NdIr4B4 (P42/n): calculated and measured properties

### Volume
| source | value | notes |
|---|---|---|
| r2SCAN+rVV10 | 12.85 Å³/atom | calculated |
| GGA-PBE | 13.1 Å³/atom | calculated |
| r²SCAN | 12.94 Å³/atom | calculated |
| expt. | 12.81 Å³/atom | diffraction |